| Formula | Symmetry | Case | Method | Remark | Result | experimental value |
|---|---|---|---|---|---|---|
| In2GaSbAs2(11-20) surface | P3m1 | 4.4 Å thick film | revPBE+D3(BJ) | - | ionization potential 4.9 eV | - |
| CuPt-ordered InGaSb2 | R3m | (11-20) surface, 6.8 Å film | GGA-PBE | - | surface energy σ 0.4 J/m^2 | - |
| As2Te3 | C2/m | sheet, 2 layers | r2SCAN+D3(BJ)-ATM | - | theoretical band gap 0.7 eV | bulk As2Te3 (monoclinic, C2/m): band gap = 1.0 eV (0 K) |
| GaAlO3 | Cm | - | GGA-PBEsol | - | atomic volume 10 Å3/atom | - |
| TiNbC2 | R-3m | neutral Nb vacancy, 28-atom cell, from the pure elements | PET-OMAD-S (machine-learned potential) | - | energy of formation 6.6 eV | - |
| LiNbO3-type lithium tantalate(11-20) surface | - | 5.1 Å thick film | HSE06@PBE | - | ionization potential 7.5 eV | - |
| ordered Sn0.5Si0.5O2 | Cmmm | - | GGA-PBEsol | - | theoretical largest E_g near the Fermi energy 2.070 eV; theoretical occupied-unoccupied gap 2.070 eV | - |
| Li2NbBiO6(11-20) surface | R-3 | 7.8 Å thick film | GGA-PBEsol | - | EA 6.0 eV | - |
| Sn5CGe4 | Imm2 | - | r²SCAN | doubtful: it includes the strain energy of another functional's geometry | heat of formation 0.3 eV/atom | - |
| LuTiSi | P4/nmm | - | r2SCAN+D3(BJ) | - | DOS within ~0.4 eV of E_F 0.800 states/eV per atom | - |
| PtSeTe | P3m1 | - | GGA-PBE | - | DOS within ~0.2 eV of E_F 0.326 states/eV per atom; average Fermi velocity 5.407 10⁵ m/s | - |
| ThAl2(11-20) surface | P6/mmm | 11.0 Å thick film | BLYP | - | DOS within ~0.2 eV of E_F 0.713 states/eV per atom | - |
| MoSSe | P-6m2 | Sb atom occupying a Se lattice site, +2% biaxial strain in the (0001) plane, 1/8 doping | DFT-LDA | doubtful: it includes the strain energy of another functional's geometry | substitutional energy 2.0 eV | - |
| MnFeCo | I4mm | (100) surface, 4.2 Å film | r²SCAN | doubtful: it includes the strain energy of another functional's geometry | surface energy σ 2.2 J/m^2 | - |
| ordered W0.5Mo0.5Si2 | Cmmm | - | GGA-PBE | doubtful: it includes the strain energy of another functional's geometry | heat of formation -0.4 eV/atom | - |
| MoReS2Te2 | Imm2 | - | r²SCAN | - | a-axis lattice constant 7.036 angstrom; cell length b 7.355 angstrom; unit-cell parameter c 10.29 angstrom | - |
| SnPtSe4 | P2/m | nanosheet, 4 monolayers | rVV10 | - | ionization potential 5.3 eV | - |
| NbN | I41md | - | SevenNet-0 (machine-learned potential) | - | bulk modulus B 310 GPa | NbN (hexagonal epsilon-NbN, P63/mmc): bulk modulus = 360 GPa (powder, synchrotron XRD in diamond-anvil cell) |
| ordered Sn0.5Si0.5S2 | P-4m2 | Br atom occupying a S lattice site (next to 2 Si), 1/16 substitution | B3LYP | doubtful | theoretical largest E_g near the Fermi energy 1.568 eV; net spin magnetisation per cell 0.250 μ_B; maximum spin magnetic moment on a single atom 0.025 μ_B | - |
| Ti2SiGe | P21/m | Ta substituting for Ti (site 1 of 4), 1 in 16 | GGA-PBE | - | DOS within ~0.4 eV of E_F 0.451 states/eV per atom | - |
| NiAs-type IrSn | P63/mmc | (11-20) surface, 6.1 Å film | GGA-PBEsol | doubtful | DOS within ~0.2 eV of E_F 0.801 states/eV per atom | - |
| ordered PtSe0.5S1.5 | - | nanosheet | GFN1-xTB (tight binding) | doubtful: the cell and its end members may not have kept one structure | mixing energy relative to isostructural PtS2 and PtSe2 sheets -2.764 meV atom⁻¹ | - |
| Mg3SnPb2S3Se3 | Cm | - | PBE0@PBE | - | theoretical band gap 1.8 eV | - |
| fluorite-type PtSn2(111) surface | Fm-3m | 15.1 Å thick film | GGA-PBEsol | - | work function Φ 4.1 eV | - |
| ordered RbTlBr0.5Cl2.5 | I4mm | - | PW91 | doubtful: it includes the strain energy of another functional's geometry | heat of formation -1.3 eV/atom | - |
| sinoite (disilicon dinitride oxide) | - | (110) face, 14.1 Å thick film | PBE0@PBE | - | theoretical min. direct gap 6.224 eV | - |
| In2GaP3 | P3m1 | neutral Ga antisite on the P site (next to 1 Ga and 3 In), supercell size: 24 atoms, reference: pure elements | PBE+D3(BJ) | doubtful: it includes the strain energy of another functional's geometry | energy of formation 2.0 eV | - |
| stishovite (silica) | P4_2/mnm | (100) face, 6.3 Å thick film | HSEsol | - | theoretical min. direct gap 6.600 eV | bulk SiO2 (P42/mnm): optical gap = 8.75 eV (single crystal, 290 K, optical absorption threshold) |
| ordered NaTa0.5Nb0.5O3 | R3 | - | GGA-PBEsol | - | electron effective mass m* 0.61 m_0 | - |
| Ba2ScTaS6(11-20) surface | R-3 | 7.1 Å thick film | HSE | - | ionization potential 6.5 eV | - |
| CdHgTe2 | R3m | (11-20) surface, 7.1 Å film | GGA-PBE | - | EA 4.1 eV | - |
| Na2CuF4(010) surface | P2_1/c | 9.2 Å thick film | GGA-PBEsol | - | net magnetic moment μ 0.1 μB per atom | - |